- Sr5CaAg4Zn2 in C2/m: r2SCAN+D3(BJ) density of states within about 0.4 eV of the Fermi level 0.717 states/eV per atom, energy of mixing from Ca3Ag2Zn and Sr3Ag2Zn in the Cmmm structure 8.742 meV/atom
- Ni9Ga2Ge in P-3m1: HSE06 density of states within about 0.4 eV of the Fermi level 0.216 states/eV per atom, spin polarisation near the Fermi level 27.01 %, largest spin moment on one atom 0.568 μB
- Pd2AuZn in Cmmm: LDA density of states within about 0.4 eV of the Fermi level 0.299 states/eV per atom
- Ti$_3$MoNi$_2$ in P4/mmm: r2SCAN density of states within about 0.4 eV of the Fermi level 1.023 states/eV per atom, highest zone-centre vibration of the computed cell 300.9 cm⁻¹
- TiTa2Mo in Immm: LDA density of states within about 0.4 eV of the Fermi level 1.173 states/eV per atom
- SiGe$_3$S$_4$ in Cm: vdW-DF3-opt2 density of states within about 0.4 eV of the Fermi level 0.073 states/eV per atom, energy of mixing from SiS and GeS in the Cmc21 structure 3.464 meV/atom
- Ba3CaMg2 in P4/mmm: PBEsol density of states within about 0.4 eV of the Fermi level 1.159 states/eV per atom
- YRuO3 in Pnma, +0.8% biaxial strain in the (010) plane: PBEsol density of states within about 0.4 eV of the Fermi level 0.581 states/eV per atom, spin polarisation near the Fermi level -30.15 %, largest spin moment on one atom 0.572 μB, energy relative to the unstrained cell 1.711 meV/atom, mean in-plane stress, positive in tension 2.971 GPa [expt.: unstrained YRuO3 (Pnma): ordered moment 0.33 μB (for Ru, 1.7 K, neutron powder diffraction)]
- CdSn$_3$Se$_4$ in Pm-3m: MS-PBEl density of states within about 0.4 eV of the Fermi level 0.156 states/eV per atom, energy of mixing from CdSe and SnSe in the Fm-3m structure 9.476 meV/atom
- LaNiPdAs$_2$ in F222: AM05 density of states within about 0.4 eV of the Fermi level 0.475 states/eV per atom
- Ti$_3$AsN$_2$ in P6$_3$/mmc: r2SCAN-L density of states within about 0.4 eV of the Fermi level 0.531 states/eV per atom
- Y$_2$In$_2$Se in C2/m: LDA density of states within about 0.4 eV of the Fermi level 0.288 states/eV per atom